| Compound | Symmetry | System | Functional | Remark | V/N [Å^3/atom] | measured |
|---|---|---|---|---|---|---|
| AlAg$_3$Ni$_3$Ru | R3m | - | DFT-r2SCAN | - | 13.9 | - |
| CSn4 | I41/amd | - | DFT-PBEsol | - | 26.3 | - |
| Nb$_2$Ta$_6$Hf | P$\bar{3}$m1 | - | DFT-r2SCAN | - | 18.5 | - |
| Ta7Co6 | R-3m | - | PET-MAD-S 1.6 (machine-learned potential) | - | 14.1 | - |
| SnSiSSe$_3$ | P2$_1$/m | - | r2SCAN+D3(BJ) | - | 23.2 | - |
| CuCoRu$_2$W$_4$ | Amm2 | uniaxially strained by -1% along [001] | DFT-PBEsol | - | 13.9 | - |
| Zr$_2$Hf$_2$C$_3$O | R$\bar{3}$m | 10 GPa | DFT-PBEsol | - | 11.8 | - |
| MnFe3B4 | Pmm2 | - | MACE-MPA-0 (machine-learned potential) | - | 7.8 | - |
| Bi$_2$Na$_2$O$_2$SSe | P4mm | - | SevenNet-l3i5+D3(BJ) (machine-learned potential) | - | 18.7 | - |
| Pd2CuSn | P4/mmm | at 4 GPa | r2SCAN+SOC | - | 15.0 | - |
| rhombohedral TiCdO$_3$ | - | 8 GPa | PET-OMAD-S (machine-learned potential) | - | 11.2 | TiCdO3 (R-3) at ambient pressure: volume 11.85 Å³/atom (diffraction) |
| LiYbAg2Sb2 | P-3m1 | -1.5% biaxial strain in the (0001) plane | DFT-r2SCAN | - | 21.8 | - |
| Sn$_5$Co$_2$Y$_4$ | C2/m | - | DFT-HSE06 | - | 23.0 | - |
| PbCd$_3$S$_3$Se | P4/mmm | - | DFT (LDA) | - | 21.0 | - |
| Pt$_7$Y | Fm$\bar{3}$m | - | DFT-PBEsol | - | 15.8 | - |
| Ru<sub>4</sub>CoPtAl<sub>6</sub> | P4/mmm | +0.5% (001) biaxial strain | PET-OMat-S (machine-learned potential) | - | 13.5 | - |
| HgCdBeS$_3$ | Cm | - | DFT-HSE06 | - | 21.3 | - |
| RuIn3 | P42/mnm | - | PET-MAD-S 1.6+D3(BJ) (machine-learned potential) | - | 22.0 | - |
| Pb3Sn2MgS6 | C2/m | - | DFT-r2SCAN | - | 24.8 | - |
| YLaO$_2$Te | I4mm | - | DFT-HSE06 | - | 20.7 | - |
| CrTiF6 | R-3 | - | PET-OMat-S (machine-learned potential) | doubtful: it relaxed to a cell whose proportions differ from the given one's by over 8% | 15.8 | - |
| Al$_2$Ga$_2$BAs$_5$ | R3m | - | SevenNet-0 (machine-learned potential) | - | 21.5 | - |
| Ca4AuCu3 | Pmm2 | - | DFT-r2SCAN | - | 24.2 | - |
| Sn$_3$GeSe$_4$ | R3m | - | DFT (LDA) | - | 25.2 | - |